Computed values

Cu2NbAs2 in P-3m1, No. 164 by WC (remark: without LO-TO splitting) → top zone-centre optical mode 231 cm-1
InBN2 in P-4m2, No. 115 by PBEsol (remark: doubtful) → average ε∞ 8.185, directionally averaged long-wavelength refractive index 2.861
GeTe2 in Pbcn by vdW-DF3-opt2 → lowest optical phonon frequency at Γ (imaginary shown as negative) 15.36 cm-1
K2PbI4 in C2/m by evGW@r²SCAN → calculated E_gap 4.32 eV
NiAu2Zn3 in P4/mmm by SevenNet-0 (machine-learned potential) (remark: doubtful: it relaxed to a cell whose proportions differ from the given one's by over 8%; without LO-TO splitting) → top zone-centre optical mode 157 cm-1
Mg2Zn5Se7 in R3m, No. 160 by PBEsol → elastic tensor component C13 36.41 GPa, elastic tensor component C33 109.4 GPa, elastic tensor component C44 17.27 GPa, ν (Hill average) 0.331, longitudinal sound speed in the polycrystalline material 4.344 km s⁻¹, vt (polycrystal) 2.186 km s⁻¹
Na4BaAs2 in R-3m, No. 166 by PBEsol → Debye temperature from elastic wave velocities 252.7 K
Sn2Zn3Te5 in I-4m2, No. 119 by r2SCAN → lowest optical phonon frequency at Γ (imaginary shown as negative) -38.92 cm-1
Ba2Ag2AsP in P-6m2 by PBEsol → elastic tensor component C44 31.16 GPa, ν (Hill average) 0.244, longitudinal sound speed in the polycrystalline material 3.986 km s⁻¹, vt (polycrystal) 2.318 km s⁻¹, Debye temperature from elastic wave velocities 258.8 K
HfSi in P63/mmc, No. 194 by r²SCAN-L (remark: doubtful) → Fermi-surface average of vF 4.741 10⁵ m/s
CSi3Ge4 in P3m1, No. 156 by r²SCAN+SOC → formation energy per atom 0.29 eV atom⁻¹
Ba3Ti2O7 in Fmm2, No. 42, -0.75% uniaxial strain along [010] by RS-DDH+SOC → calculated lowest direct band-gap energy E_dir 4.440 eV
Mn7Al2 in P-3m1 by HSE06 → density of electronic states g(E) within roughly 0.2 eV on either side of the Fermi level 0.378 states/eV per atom, spin polarization near the Fermi level -40.85 %, largest atomic spin magnetic moment 4.391 μB
CaZnO2 in P4/mmm, No. 123 by r2SCAN (remark: doubtful: it includes the strain energy of another functional's geometry) → mixing enthalpy with respect to Fm-3m CaO and Fm-3m ZnO 115.1 meV/atom
ordered Mg0.4Cd0.6S0.4Se0.6 in R3m, No. 160 by PBEsol → V/N 25.9 Å3/atom
In2O3 in C2/m, No. 12, on the lattice of Sc2O3 by GW (G₀W₀@PBEsol) → calculated E_gap 2.39 eV; vs expt.: unstrained In2O3 (phase not stated): optical gap 3.7 eV (direct)
Co2RuSi2 in I4/mmm, No. 139 by HSE06 → formation energy per atom 0.06 eV atom⁻¹
AuAg2Sn in I-4m2, No. 119 by mBEEF → density of electronic states g(E) within roughly 0.2 eV on either side of the Fermi level 0.210 states/eV per atom, Fermi-surface average of vF 10.62 10⁵ m/s
Hf3TaCN3 in Pmm2, No. 25 by PBEsol → theoretical density 14.11 g cm⁻³, mean nearest-neighbour distance 2.225 angstrom, a-axis length 3.176 angstrom, lattice parameter b 4.490 angstrom, lattice parameter c 6.358 angstrom, average nearest-neighbor distance at the 6-coordinate Ta site 2.238 angstrom
Au in Fm-3m, -0.75% uniaxial strain along [111] by r²SCAN+D4 (remark: doubtful: the k-mesh, or the interpolation on it, may be too coarse) → E_strain -0.166 meV/atom, uniaxial normal stress (compression negative) 0.136 GPa
Ba4BiAsO8 in Cmmm, No. 65, +1.5% uniaxial strain along [100], other dimensions held by r2SCAN → E_strain 1.923 meV/atom, uniaxial normal stress (compression negative) 2.419 GPa
LaAgO3 in Ama2, on the lattice of LaCuO3 by SevenNet-l3i5 (machine-learned potential) → lowest optical phonon frequency at Γ (imaginary shown as negative) 92.77 cm-1
Rb2AgRhH6 in P-3m1, No. 164, -4.5% biaxial strain in the (0001) plane by r2SCAN → strain perpendicular to the (0001) plane 0.134 %
TiS in P-62m, No. 189 by HSE06 → V/N 16.5 Å3/atom; vs expt.: TiS (R-3m): volume 14.86 Å³/atom (diffraction)
Ba3SiSe5 in I4/mcm, No. 140 by MACE-MPA-0 (machine-learned potential) → V/N 31.0 Å3/atom
Ni3Si in I4/mmm, No. 139 by HISS → calculated E_gap 0.00 eV; vs expt.: Ni3Si (Pm-3m): band gap 0 eV (metallic, no gap)
Pb5C4Ge in I-4m2, No. 119, +0.5% biaxial strain in the (001) plane by TPSS → density of electronic states g(E) within roughly 0.2 eV on either side of the Fermi level 0.136 states/eV per atom
Pt2AsTe in P-6m2, No. 187 by r2SCAN → calculated E_gap 0.00 eV
RbAsH2 in Cm, on the lattice of CsAsH2 by LDA → calculated E_gap 1.15 eV
PbHg2S3 in Cc, No. 9 by r²SCAN+SOC (remark: doubtful: the cell's symmetry or starting geometry may have kept it from a lower structure) → calculated E_gap 1.12 eV
Y2C3N6 in C2/m, No. 12, -1.5% biaxial strain in the (001) plane by r2SCAN → V/N 12.4 Å3/atom
ZrTa3Ge4Te4 in I4mm, No. 107 by rVV10 → V/N 23.3 Å3/atom